Computed values

We ran DFT-PBEsol on nickel disilicide (NiSi2) (I4/mcm) ((001) biaxial strain, ε = +1.6%) and found that its volume is 12.5 Å³/atom. Experimentally, unstrained NiSi2 (Fm-3m) has a volume of 13.17 Å³/atom (diffraction).
When Ge1 Ni2 Si1 (Pmn2_1) (-1.2% uniaxial deformation along [100]) is calculated with DFT-PBE, the volume is 13.0 Å³/atom.
When MgGeN2 (P-6m2) is calculated with MACE-MPA-0 (machine-learned potential), the volume is 11.6 Å³/atom.
We ran DFT-PBE on hexagonal tungsten silicide and found that its volume is 13.7 Å³/atom. In experiments on WSi2 (I4/mmm), the volume is 13.48 Å³/atom (diffraction).